DFT results

CuAlF$_{6}$ [P$\bar{3}$] was studied in DFT-HSE06 (remark: doubtful), where its magnetic moment equals 0.08 Bohr magnetons per atom. Within DFT-PBEsol, ordered Zr$_{0.5}$Ti$_{0.5}$O$_{2}$ [P$\bar{4}$2$_{1}$m] (+1% [001] uniaxial strain) (remark: without LO-TO splitting) is found to have a highest phonon wavenumber at q = 0 (without LO–TO splitting) of 782 cm⁻¹. In the lab, unstrained Zr0.5Ti0.5O2 (zirconium titanate, Zr/Ti disordered, Pbcn) shows a highest zone-centre phonon of 790 cm⁻¹ (powder, Raman spectroscopy). CrAl$_{3}$ [I4/mmm] was studied in MACE-MPA-0 (machine-learned potential) (remark: not the ground state), where its atomic volume equals 14.5 A^3/atom. Within DFT-HSE06, CsYbBr$_{3}$ [Pm$\bar{3}$m] is found to have a longitudinal wave speed c$_{L}$ in a polycrystal of 2.856 km s⁻¹, a polycrystalline transverse sound velocity of 1.623 km s⁻¹ and a Debye temperature from elastic wave velocities of 161.3 K. Within DFT-HSE06, Ag$_{4}$Sn [C2/m] (remark: doubtful) is found to have a mean density of states in a window of roughly ±0.2 eV centred on E$_{F}$ of 0.215 states/eV per atom. Within SCAN+rVV10, ordered Sn$_{0.5}$Ge$_{0.5}$Se [P$\bar{1}$] is found to have an atomic volume of 24.5 A^3/atom. Within PET-OMat-S (machine-learned potential), Co$_{2}$Pd$_{8}$Ga [C2/m] is found to have an atomic volume of 14.5 A^3/atom. Nb$_{2}$MnAu$_{9}$ [P4/mmm] was studied in PET-OMat-S (machine-learned potential), where its elastic stiffness constant C$_{44}$ equals 23.74 GPa, its Poisson's ratio (Voigt–Reuss–Hill average) equals 0.436, its longitudinal wave speed c$_{L}$ in a polycrystal equals 3.201 km s⁻¹, its polycrystalline transverse sound velocity equals 1.078 km s⁻¹ and its Debye temperature from elastic wave velocities equals 139.4 K. rutile-type tantalum dioxide was studied in DFT-PBEsol, where its atomic volume equals 11.6 A^3/atom. Measurements on TaO2 (I41/a) find a volume of 11.31 Å³/atom (diffraction). Within DFT-r2SCAN, Mg$_{4}$ZnSeTe$_{4}$ [I$\bar{4}$m2] is found to have an E$_{form}$ of -1.02 eV per atom. Au$_{2}$WS$_{4}$ [I$\bar{4}$2m] was studied in r²SCAN+rVV10, where its atomic volume equals 23.3 A^3/atom. Within rev-vdW-DF2, Lu$_{2}$GeBr$_{2}$ [P$\bar{3}$m1] is found to have a theoretical density of 7.124 g/cm3, an average nearest-neighbor distance ⟨d$_{NN}$⟩ of 2.831 Å, a lattice parameter a of 4.018 Å, a lattice constant c of 9.710 Å and an average Lu-site bond length (6 nearest neighbors) of 2.843 Å. Within HISS+SOC, CaTaNO2 [P4mm, tetragonal] is found to have a calculated band gap of 3.97 eV. As measured, CaTaNO2 (Pnma) has an optical gap of 2.4 eV (powder, diffuse reflectance onset). Within PBEsol+DMFT, Ti2W7 [P-3m1] is found to have a largest screened d-shell local moment in the paramagnetic phase of 0.080 Bohr magnetons, a maximum short-time (τ = 0) d-shell moment of 1.587 Bohr magnetons and a ratio of the quasiparticle effective mass to the band mass of 1.042. Within OFR2, BaAg$_{2}$MnS$_{4}$ [I222] (remark: doubtful: it includes the strain energy of another functional's geometry) is found to have an E$_{form}$ of -0.85 eV per atom. Within DFT (LDA), FeNi$_{7}$B$_{4}$ [Cmm2] (shear strain of +4.5% between the [001] and [010] directions) is found to have a mean density of states in a window of roughly ±0.4 eV centred on E$_{F}$ of 0.696 states/eV per atom, a spin polarization around the Fermi energy of -13.54 % and a max. atomic spin moment m$_{s}$ of 1.891 Bohr magnetons. Within AM05, NbCo$_{2}$ [P6$_{3}$/mmc] is found to have a magnetic moment of 0.26 Bohr magnetons per atom. calcium ferrite-type CaAl$_{2}$O$_{4}$ [Pnma] (at a pressure of 12 GPa) was studied in EV93, where its electron effective mass m* equals 0.89 m_0. Cs$_{2}$Fe$_{3}$SnF$_{12}$ [R$\bar{3}$m] was studied in PBE+U, where its calculated band gap on the k-point mesh, which may exceed the true gap (0 if below 0.1 eV) equals 1.78 eV. Within MACE-MPA-0 (machine-learned potential), FeCoNi$_{2}$B$_{4}$ [Pm] is found to have a B$_{0}$ of 259 GPa. B2PAs [I-42d] (+1.6% uniaxial strain along [001]) was studied in PET-MAD-S 1.6 (machine-learned potential), where its atomic volume equals 12.7 A^3/atom. Within DFT-PBEsol, Ta$_{2}$MoGa$_{2}$ [P4/mbm] is found to have an atomic volume of 15.9 A^3/atom. Co$_{2}$CrGaO$_{6}$ [R3] was studied in PET-OMat-S (machine-learned potential), where its G$_{VRH}$ equals 114.7 GPa, its Hill Young's modulus E$_{H}$ equals 288.4 GPa, its elastic stiffness constant C$_{11}$ equals 353.4 GPa, its elastic stiffness constant C$_{12}$ equals 130.6 GPa, its elastic stiffness constant C$_{13}$ equals 131.0 GPa and its elastic stiffness constant C$_{33}$ equals 297.5 GPa. Within SCAN, NiGe (nickel germanide) [C2/m] (remark: doubtful: it includes the strain energy of another functional's geometry) is found to have an E$_{form}$ of -0.22 eV per atom. Al$_{3}$BAs$_{4}$ [Cm] was studied in DFT-r2SCAN (remark: doubtful: two programs disagree under PBEsol), where its lattice parameter a equals 12.82 Å. Within DFT-PBEsol, Au3Cu4Si [P4/mmm] (at 9 GPa) is found to have an atomic volume of 13.1 A^3/atom. Within DFT-PBEsol, HfZr4C4P [I4/mmm] is found to have an atomic volume of 13.7 A^3/atom. Within PBEsol+DMFT, LaCoO$_{3}$ (lanthanum cobalt oxide) [Imma] is found to have a largest screened d-shell local moment in the paramagnetic phase of 1.733 Bohr magnetons and a maximum short-time (τ = 0) d-shell moment of 2.093 Bohr magnetons. AgPd$_{5}$Cd$_{2}$ [I4/mmm] was studied in DFT-HSE06 (remark: doubtful: it includes the strain energy of another functional's geometry), where its E$_{form}$ equals -0.37 eV per atom. Mg$_{2}$Cd$_{5}$S$_{5}$Se$_{2}$ [R3m] was studied in PET-OMAD-S (machine-learned potential), where its E$_{form}$ equals -0.76 eV per atom. K$_{3}$BrI$_{2}$ [Imm2] was studied in DFT-PBEsol, where its electron effective mass m* equals 0.46 m_0. CoPtF$_{6}$ [P$\bar{3}$1c] was studied in r²SCAN+rVV10 (remark: doubtful), where its electron effective mass m* equals 2.00 m_0.